Simulation summary

formula & symmetry & system & theory & remark & result & experiment \\
\hline
3C-GaP & - & - & PBEsol & - & lattice constant a 5.442 Å & a = 5.451 Å (cubic, 300 K) \\
Al3BN4 & - & sheet & LDA & - & electron affinity 2.6 eV & - \\
zinc blende CdTe & - & - & PBE & - & highest zone-centre vibration of the computed cell 135.8 cm⁻¹ & - \\
ordered Hf₀.₅Zr₀.₅C & R3̄m & (101̄0) slab, 3.8-Å-thick slab & PBE & - & electron affinity 3.3 eV & - \\
In₃Ga₂As₃Sb₂ & R3m & - & PBE & - & elastic constant C44 22.08 GPa; Poisson's ratio (Hill average) 0.272; Vickers hardness (empirical estimate) 3.717 GPa; longitudinal speed of sound in a polycrystal 3.852 km/s; transverse speed of sound in a polycrystal 2.156 km/s; elastic Debye temperature 230.3 K & - \\
AuCu₃ & P6̄m2 & - & PW91 & - & energy of formation 0.1 eV per atom & AuCu3 (L12, Pm-3m): formation enthalpy -26.8 kJ/mol \\
LiGaSiO₄ & C2/m & point defect V_O⁰ (4-fold site), 28-atom simulation cell & r²SCAN & - & largest shift of a host atom 0.279 Å & - \\
Si₂CGe & P3m1 & (112̄0) slab, 8.6-Å-thick slab & r²SCAN & doubtful: it includes the strain energy of another functional's geometry & surface energy 0.4 J/m² & - \\
Cd₂HgSSe₂ & Imm2 & (100) slab, 8.5-Å-thick slab & PBEsol & - & mean distance to the nearest neighbour 2.542 Å; distance between the film's outermost nuclei 6.909 Å; shortest distance between two atoms 2.471 Å & - \\
CuBiSCl₂ & Cmcm & (100) slab, 8.0-Å-thick slab & r2SCAN+D3(BJ) & doubtful: it includes the strain energy of another functional's geometry & surface energy 0.4 J/m² & - \\
ThRu₂ & I4₁/amd & at a (001) biaxial strain of +1% & r²SCAN & doubtful: the average over energy may be far from the value at the Fermi level itself, and can even change the other way & density of states within about 0.4 eV of the Fermi level 1.023 states/eV per atom & - \\
Pt₃NiGeSi₃ & Pm & point defect In_Si (next to 2 Ge, 1 Ni and 5 Pt), sublattice concentration 1/12 & r²SCAN & - & density of states within about 0.4 eV of the Fermi level 0.247 states/eV per atom & - \\
In₈Te₂Se₅S & Pm & two-dimensional (2D) nanosheet, 2 ML & PBEsol+D3(BJ) & doubtful & electron affinity 4.5 eV & - \\
NiFe & R3̄m & (101̄0) slab, 5.7-Å-thick slab & PBE & - & work function 4.6 eV & - \\
BiSbIBr5 & - & sheet & PBE & doubtful & electron affinity 4.3 eV & - \\
BeGeAs2 & P3m1 & (11-20) surface, 9.5 Å film & PET-MAD-S 1.6 (machine-learned potential) & - & surface energy 0.7 J/m² & - \\
ScRu & - & thin film exposing the (110) face, ~9 Å thick, outermost Sc replaced by Ti & PBE & - & density of states within about 0.2 eV of the Fermi level 0.865 states/eV per atom & - \\
SiO₂ & Cc & (010) slab, 13.1-Å-thick slab & PBEsol & - & ionization potential 6.5 eV & SiO2 (amorphous): ionisation energy 9.4 eV \\
B20 MnSi & P2₁3 & (001) slab, 4.5-Å-thick slab & r²SCAN & - & net moment 1.3 μB per atom & - \\
CaSb2 & - & (010) film, about 9 Å thick, with La for the outermost Ca & PBE & - & calculated band gap 0.0 eV & - \\
GeSb2Te4 & R3m & sheet, 1 layer & LDA & doubtful & electron affinity 4.4 eV & - \\
SnPtS3Se & P3m1 & Bi substituting for Se, under -0.8% of biaxial strain in the (0001) plane (on the ordered crystal's own axes), 1 in 4 & LDA & - & calculated gap between filled and empty levels 0.000 eV & - \\
LiAgO & P-42m & neutral Li vacancy, 24-atom cell, from the pure elements & PBE & - & defect formation energy 3.1 eV & - \\
ordered Ta₀.₅Nb₀.₅P & Cm & point defect V_Nb⁰ (site 2 of 3), 36-atom supercell, referenced to the pure elements & LDA & doubtful: it includes the strain energy of another functional's geometry & defect formation energy 4.8 eV & - \\
MnS & R-3m & P substituting for S, 1 in 14 & PBEsol & doubtful & net spin moment of the cell 0.005 μB; largest spin moment on one atom 3.991 μB & - \\
beta-Ge₃N₄ & - & (0001) slab, 6.2-Å-thick slab & HSE06@PBE & - & calculated band gap 2.2 eV & - \\
baddeleyite-type TaNO & - & (001) slab, 10.1-Å-thick slab & LDA & - & surface energy 2.1 J/m² & - \\
tetragonal GeO₂ & - & (100) slab, 6.6-Å-thick slab & HSE06@PBE & - & calculated smallest direct gap 4.172 eV & bulk GeO2 (rutile, P42/mnm): band gap 4.68 eV \\
ZnAs & Pbca & (010) slab, 3.7-Å-thick slab & MACE-MPA-0 (machine-learned potential) & - & surface energy 0.4 J/m² & - \\
Ga4Sb3P & P-43m & - & revPBE+D3(BJ) & - & calculated band gap 0.0 eV & - \\
Ti2CN & R-3m & (11-20) surface, 4.5 Å film & LDA & - & mean distance to the nearest neighbour 2.053 Å; distance between the film's outermost nuclei 3.062 Å; shortest distance between two atoms 2.004 Å & - \\
SnSSe & C2/m & sheet, 3 layers & HSE06@PBE & - & calculated band gap 1.6 eV & SnSSe (alloy, P-3m1): band gap 1.59 eV (nanostructure, diffuse reflectance) \\